First-principles data

## TiN [No. 139], neutral native nitrogen interstitial (Nᵢ), biaxial ε∥ = -1% on (001), 32 atoms/cell
DFT (PBEsol) results
largest shift of a host atom: 0.642 Å

## Ni₇Ag [No. 225]
SevenNet-l3i5 (machine-learned potential) results
formation energy: 0.16 eV per atom

## Cd₃STe₂ [No. 157]
DFT (LDA) results
formation energy: -0.44 eV per atom

## YScB₄ [No. 47]
vdW-DF-C09 results
density of states within about 0.4 eV of the Fermi level: 0.326 states/eV per atom

## TiGeSi(010) [No. 43], 8.6 Å thick film
DFT (r2SCAN) results
surface energy: 1.83 J/m²

## D023 HfAl₃(100) [No. 139], 10.0 Å thick film
DFT (PBE) results
mean distance to the nearest neighbour: 2.832 Å
distance between the film's outermost nuclei: 8.350 Å
shortest distance between two atoms: 2.800 Å

## SiAl₂(101̄0) [No. 164], 22.2 Å thick film
DFT (PBE) results
mean distance to the nearest neighbour: 2.706 Å
distance between the film's outermost nuclei: 21.21 Å
shortest distance between two atoms: 2.648 Å

## Al₃Co(111) [No. 221], 4.3 Å thick film
DFT (LDA) results
mean distance to the nearest neighbour: 2.536 Å
distance between the film's outermost nuclei: 2.316 Å
shortest distance between two atoms: 2.536 Å

## L12 Cu3Au [Pm-3m], (111) surface, 11.0 Å film
DFT (r2SCAN) results
remark: doubtful
density of states within about 0.2 eV of the Fermi level: 0.369 states/eV per atom

## NbWSe₄ [No. 8], two-dimensional structure, N = 2 layers
vdW-DF-cx results
density of states within about 0.2 eV of the Fermi level: 0.546 states/eV per atom

## rock-salt TaC, neutral carbon vacancy (V_C), 32-atom simulation cell
DFT (PBE) results
density of states within about 0.4 eV of the Fermi level: 0.333 states/eV per atom

## TaNb₃N₄ [No. 187]
MS2 results
density of states within about 0.4 eV of the Fermi level: 0.179 states/eV per atom

## B19 TiPt [No. 51], neutral platinum vacancy (V_Pt), 32-atom simulation cell
DFT (r2SCAN) results
density of states within about 0.4 eV of the Fermi level: 0.906 states/eV per atom

## Ga3Al4As7 [Cm], neutral As vacancy (site 1 of 7), 42-atom cell, from the pure elements
DFT (LDA) results
remark: doubtful: it includes the strain energy of another functional's geometry
formation energy: 4.12 eV

## Cs7K5In2As6 [Pm]
PET-OMat-S (machine-learned potential) results
formation energy: -0.39 eV per atom

## HfZrN2 [P-3m1], Mo substituting for Hf, 1 in 8
SevenNet-l3i5 (machine-learned potential) results
substitution energy: 3.39 eV

## Al₃GaN₄ [No. 221], sulfur at the nitrogen position (S_N) (next to 6 Al), 1 out of 16
hybrid DFT (HSE06) results
theoretical widest gap near the Fermi level: 2.730 eV
theoretical gap between filled and empty levels: 0.000 eV
observed: Al0.75Ga0.25N (alloy, wurtzite, P63mc): band gap = 5.25 eV (film, 300 K, deep-UV photoluminescence)

## C, Si substituting for C in a sheet, 1 in 32
SCAN results
theoretical gap between filled and empty levels: 0.162 eV

## InGaN₂(112̄0) [No. 156], 6.7 Å thick film
DFT (PBEsol) results
electron affinity: 4.62 eV

## Ga₅PAs₄ [No. 8]
DFT (r2SCAN) results
lattice constant a: 6.883 Å
lattice constant b: 19.88 Å
lattice constant c: 3.975 Å

## CaGeSi(112̄0) [No. 160], 3.9 Å thick film
DFT (r2SCAN) results
remark: doubtful
ionization energy: 3.03 eV

## Ga₃Al₃P₄Sb₂ [No. 25], tellurium at the antimony position (Te_Sb) (next to 4 Ga), 1 out of 4
DFT (PBEsol) results
substitution energy: 0.39 eV

## sodalite-type MgO(001), 6.6 Å thick film
DFT (PBE) results
electron affinity: 3.85 eV
observed: MgO (Fm-3m): electron affinity = 1 eV

## MgB₂ [No. 65]
DFT (PBE) results
lattice constant a: 3.075 Å
lattice constant b: 5.325 Å
lattice constant c: 3.519 Å
density: 2.647 g/cm³
mean distance to the nearest neighbour: 2.014 Å
mean distance from Mg to its 12 nearest neighbours: 2.499 Å
observed: MgB2 (P6/mmm): density = 2.57 g/cm³

## NbW3Se8 [Pmm2]
r²SCAN+D3(BJ) results
density of states within about 0.4 eV of the Fermi level: 0.237 states/eV per atom

## Zn₂STe(112̄0) [No. 160], 8.1 Å thick film
DFT (PBEsol) results
electron affinity: 3.61 eV

## RuCo₆ [No. 12]
DFT (PBEsol) results
formation energy: 0.10 eV per atom

## BaSrMgWO₆ [No. 216], neutral antisite strontium on the tungsten sublattice (Sr_W), supercell size: 40 atoms, reference: pure elements
DFT (PBE) results
formation energy: 10.92 eV

## Ba2AlAs, (010) film, about 8 Å thick (on the ordered crystal's own axes), with In for the outermost Al
DFT (LDA) results
work function: 2.10 eV

## monoclinic ZrO2 [P21/c], (001) surface, 5.2 Å film
PBE0@PBE results
theoretical band gap: 6.64 eV
observed: bulk ZrO2 (P21/c): band gap = 5.5 eV

## WAl₁₂ [No. 204], neutral native aluminum interstitial (Alᵢ), Al-rich case, periodic cell with 26 atoms
DFT (PBE) results
formation energy: 2.09 eV

## fluorite-type CoSi2 [Fm-3m], (110) surface, 9.4 Å film
revPBE results
density of states within about 0.2 eV of the Fermi level: 0.563 states/eV per atom